DFT results

Q: What does PET-OMat-S (machine-learned potential) give for Sn3STe2 (Cm) (remark: without LO-TO splitting)?
A: The highest phonon wavenumber at q = 0 (without LO–TO splitting) is 182 cm⁻¹.

When Ba2NiTeO6 (R-3m) is measured, the highest zone-centre phonon is 750.7 cm⁻¹ (powder, Raman at ambient conditions).
Q: What does GGA-PBEsol give for Ba2NiTeO6 (Fm-3m) (remark: not the ground state; without LO-TO splitting)?
A: The highest phonon wavenumber at q = 0 (without LO–TO splitting) is 627 cm⁻¹.

Q: What does MACE-MPA-0 (machine-learned potential) give for MnPd7 (Fm-3m) (remark: not the ground state; without LO-TO splitting)?
A: The highest phonon wavenumber at q = 0 (without LO–TO splitting) is 210 cm⁻¹.

Q: What does r2SCAN+rVV10 give for MoSe3 (Pnma) (remark: without LO-TO splitting)?
A: The highest phonon wavenumber at q = 0 (without LO–TO splitting) is 373 cm⁻¹.